DFT results

Within DFT (PBE), the calcium gallium carbide CaGa2C2 (P2/m) is found to have a density of states N(E) averaged over approximately E_F ± 0.2 eV of 0.325 states/eV per atom.
GaAl2PAs2 (P3m1) (uniaxial strain ∥ [0001]: +0.75%) was studied in DFT (PBE), where its m_e* equals 0.09 mₑ.
the tin platinum selenide SnPt2Se6 (P-3m1) was studied in r²SCAN+D3(BJ), where its density of states N(E) averaged over approximately E_F ± 0.2 eV equals 0.089 states/eV per atom.
the molybdenum thallium telluride Mo6TlTe8 (R-3) was studied in r2SCAN meta-GGA, where its mass density equals 7.586 g/cm³, its average distance from each atom to its closest neighbor equals 2.757 Å, its lattice parameter a equals 10.24 Å, its c equals 13.02 Å and its Te-site bond distance averaged over the first neighbor shell equals 2.819 Å.
the calcium magnesium zinc arsenide CaMgZn4As4 (P2/m) (under biaxial strain of -3.6% in the (001) plane) was studied in PET-OMAD-S (machine-learned potential), where its atomic volume equals 19 Å^3/atom.
In3Al2BP6 (Cm) was studied in AM05, where its computed bandgap energy equals 0.5 eV.
Ti2N2O (I4/mmm) was studied in DFT (PBEsol) (remark: doubtful), where its m_e* equals 0.23 mₑ.
Within DFT (PBE), ordered Hf0.5Zr0.5Se2 (P21/m) is found to have a computed E_g^dir of 0.745 eV.
Within DFT (PBEsol), the titanium silicide TiSi (Cmmm) (uniaxial strain ∥ [100]: +2%) (remark: doubtful) is found to have an elastic strain energy of 1.810 meV per atom.
ordered Sn0.75Ge0.25O2 (Pmmm) was studied in DFT (PBE), where its atomic volume equals 12 Å^3/atom.
Within DFT (PBEsol), W2MoSi6 (C222) (+1.5% biaxial strain in the (001) plane, other dimensions held) is found to have a frequency of the lowest Γ-point optical mode (negative values denote imaginary frequencies) of 151.0 cm-1.
Within DFT (PBEsol), the hafnium tungsten carbide HfWC (P3m1) is found to have a bulk resistivity × MFP, basal plane of 53.64 10⁻¹⁶ Ω m² and a ρλ along the c-axis of 47.08 10⁻¹⁶ Ω m².
Within PET-MAD-S 1.6 (machine-learned potential), VTiSi2 (Cmmm) is found to have an incompressibility of 146 GPa.
the Ca-Mg-Bi compound CaMg2Bi2 (P-3m1) (uniaxial strain ∥ [0001]: -1.5%) was studied in HSE06@PBE, where its computed E_g^dir equals 1.081 eV.
Within DFT-LDA, InBNSb (P3m1) (ε_biax = +2.4% in the (0001) plane, all other strains zero) is found to have a density of states N(E) averaged over approximately E_F ± 0.2 eV of 0.134 states/eV per atom, an elastic strain energy of 13.68 meV per atom and a ⟨σ_∥⟩ (tension positive) of 5.503 GPa.
the rubidium iodide RbI (P63/mmc) (relaxed at 1 GPa from wurtzite) was studied in DFT (PBE) (remark: without LO-TO splitting), where its maximum zone-center phonon frequency (no LO-TO splitting) equals 92 cm-1. Measurements on RbI (Fm-3m) find a highest zone-centre phonon of 76 cm⁻¹ (film, far-infrared transmission).